Simulation summary

formula & space group & system & theory & remark & atomic volume [A^3/atom] & experiment \\
\hline
Ti2SnN & P63/mmc & +2% biaxial strain in the (0001) plane & PET-MAD-S 1.6 (machine-learned potential) & - & 14.8 & - \\
K$_2$CuAuCl$_6$ & I4/mmm & +1.5% biaxial strain in the (001) plane & DFT-HSE06 & - & 28.2 & - \\
PbHgZn2Se4 & P3m1 & - & DFT-HSE06 & - & 28.3 & - \\
PdHgF6 & R-3 & - & DFT-r2SCAN & - & 13.8 & - \\
Cu$_5$Si & Amm2 & - & DFT-r2SCAN & - & 11.6 & - \\
HfZrV$_6$Ge$_4$ & Amm2 & -1.2% biaxial strain in the (001) plane & DFT-HSE06 & - & 15.0 & - \\
V$_2$GaS$_4$ & I4$_1$/amd & +1% uniaxial strain along [110] & DFT-PBEsol & - & 17.5 & - \\
Co7Ag & P-6m2 & -1.2% uniaxial strain along [11-20] & DFT-PBEsol & - & 11.1 & - \\
Sn$_4$SSe$_3$ & C2/m & -0.8% uniaxial strain along [001] & optB86b-vdW & - & 26.3 & - \\
Nb$_{10}$W & C2/m & - & MACE-MPA-0 (machine-learned potential) & - & 18.0 & - \\
Ba$_4$As$_2$S & Fd-3m & - & DFT-HSE06 & - & 44.0 & - \\
Ta$_4$Ga$_3$Al & Pmm2 & +0.5% uniaxial strain along [001] & DFT-PBEsol & - & 16.1 & - \\
Ti$_7$Mo & P4/mmm & - & MS0 & - & 17.1 & - \\
Ga4BP5 & R3m & - & PET-OMAD-S (machine-learned potential) & - & 18.3 & - \\
FeCoMn & Pnma & +1% uniaxial strain along [010] & DFT-r2SCAN & - & 10.1 & - \\
RbBi2NbSe6 & C2/m & - & SevenNet-l3i5 (machine-learned potential) & - & 32.3 & - \\
Cs$_2$NaCoC$_6$N$_6$ & Fm-3m & +2.4% biaxial strain in the (001) plane & DFT-r2SCAN & - & 20.8 & - \\
hexagonal HfB$_2$ & - & +3% uniaxial strain along [0001] & DFT-PBEsol & - & 9.9 & unstrained HfB2 (P6/mmm): volume 9.90 Å³/atom (diffraction) \\
SrCu$_3$InO$_4$ & Ama2 & - & SevenNet-l3i5 (machine-learned potential) & - & 14.2 & - \\
Pb$_5$SnSe$_3$S$_3$ & P4/mmm & - & SOGGA & - & 26.3 & - \\
Mn$_2$FePtPd$_2$ & P4mm & - & MACE-MPA-0 (machine-learned potential) & not the ground state & 14.8 & - \\
Ti$_3$Co$_5$Al$_2$ & P4/mmm & - & PET-OMat-S (machine-learned potential) & - & 12.6 & - \\
AuCu3-type PuAl$_3$ & - & - & DFT-r2SCAN & not the ground state & 19.3 & - \\
FePd$_3$B$_4$ & Pmm2 & spins parallel & MS-B86bl & doubtful & 9.7 & - \\
Ag2SiO3 & P212121 & - & SevenNet-l3i5 (machine-learned potential) & - & 14.1 & volume 13.35 Å³/atom (diffraction) \\
HfSn$_2$SiO$_8$ & Pmmn & - & DFT-PBEsol & - & 11.1 & - \\
Zr$_2$IClBr$_4$ & Cm & Cm order with 33% unlike pairs & r²SCAN+D3(BJ) & - & 32.2 & - \\
AgPd$_2$Sn$_4$ & R-3m & - & DFT (LDA) & - & 21.3 & - \\
GaAlAsSb & P2/m & - & DFT-PBEsol & - & 26.4 & - \\
K2S3 & Cmc21 & +0.8% uniaxial strain along [100] & DFT-PBEsol & - & 26.2 & unstrained K2S3 (Cmc21): volume 27.08 Å³/atom (diffraction) \\
Rb$_4$O$_8$ICl$_3$ & Imm2 & -1% uniaxial strain along [010] & DFT-PBEsol & - & 20.1 & - \\
Ag$_2$ZnSnS$_4$ & Ama2 & - & WC & - & 22.8 & - \\